Simulation summary

Q: What does DFT (LDA) give for monoclinic Se3Zr in #11?
A: The volume is 22.6 Å3/atom.
As measured, Se3Zr (P21/m) has a volume of 23.74 Å³/atom (diffraction).

Task: estimate the revTPSS result for hexagonal GeSc2Te in #194.
Answer: volume 22.6 Å3/atom

Task: estimate the hybrid DFT (HSE06) result for Ga5As4Sb in R3m (at 3 GPa).
Answer: volume 23.1 Å3/atom

Task: estimate the DFT (LDA) result for Sn2Si3C4Ge in R3m (at 6 GPa).
Answer: volume 13.4 Å3/atom

Q: What does GFN1-xTB (tight binding) give for orthorhombic B3N2P in #21 (P = 6 GPa)?
A: The volume is 7.7 Å3/atom.

Q: What does PET-OMAD-S (machine-learned potential) give for tetragonal AgAl2CuS4 in #82?
A: The volume is 19.3 Å3/atom.

Task: estimate the HSE06+D3(BJ) result for monoclinic NbSe2 in #12.
Answer: volume 19.9 Å3/atom
Experimentally, NbSe2 (P-6m2) has a volume of 22.24 Å³/atom (diffraction).

Task: estimate the r2SCAN+SOC result for tetragonal Au2Si2Y in #139.
Answer: volume 18.3 Å3/atom

Q: What does PET-MAD-S 1.6 (machine-learned potential) give for monoclinic IrSSi in #14?
A: The volume is 15.9 Å3/atom.

Q: What does DFT-PBEsol give for FeGa in P6/mmm?
A: The volume is 14.2 Å3/atom.
Measurements on FeGa (R-3m) find a volume of 13.33 Å³/atom (diffraction).

Task: estimate the DFT-PBEsol result for L10 AuCu in #123 (+2% uniaxial strain parallel to [100]).
Answer: volume 14.2 Å3/atom
Experiment gives unstrained AuCu (P4/mmm) a volume of 14.39 Å³/atom (diffraction).

Q: What does DFT (r2SCAN) give for orthorhombic OTiVZr in #71?
A: The volume is 14.0 Å3/atom.

Q: What does hybrid DFT (HSE06) give for AgAlSe2 in P42/m?
A: The volume is 32.8 Å3/atom.
Measurements on AgAlSe2 (I-42d) find a volume of 23.83 Å³/atom (diffraction).

Task: estimate the PET-MAD-S 1.6 (machine-learned potential) result for chalcopyrite ZnSnN2 in I-42d (+1% uniaxial strain along [001]).
Answer: volume 13.5 Å3/atom

Task: estimate the HISS result for tetragonal CuOSc2Zr in #123.
Answer: volume 16.3 Å3/atom

Task: estimate the hybrid DFT (HSE06) result for tetragonal MoPd4 in #87 (biaxial ε∥ = +2%, (001) plane).
Answer: volume 14.9 Å3/atom

Task: estimate the DFT (r2SCAN) result for hexagonal ScTi in #187 ((3+3) SL) (remark: doubtful).
Answer: volume 20.7 Å3/atom

Q: What does DFT-PBEsol give for tetragonal Al2GeMgN4 in #121?
A: The volume is 11.1 Å3/atom.

Task: estimate the PET-OMAD-S (machine-learned potential) result for orthorhombic ordered AlP0.75Sb0.25 in #38 (-1.2% uniaxial strain parallel to [100]).
Answer: volume 22.3 Å3/atom

Task: estimate the DFT (LDA) result for chalcopyrite AgInSe2 in I-42d.
Answer: volume 26.7 Å3/atom
Experimentally, it has a volume of 27.00 Å³/atom (diffraction).

Q: What does DFT-PBEsol give for orthorhombic MgO4Y2 in #74?
A: The volume is 13.8 Å3/atom.

Task: estimate the MS1 result for tetragonal F3Li2Rb in #139.
Answer: volume 12.4 Å3/atom

Task: estimate the PET-OMAD-S (machine-learned potential) result for orthorhombic HgPb3Sn2Te6 in #38.
Answer: volume 31.6 Å3/atom

Task: estimate the HISS result for trigonal AsGa6P4Sb in #156.
Answer: volume 21.7 Å3/atom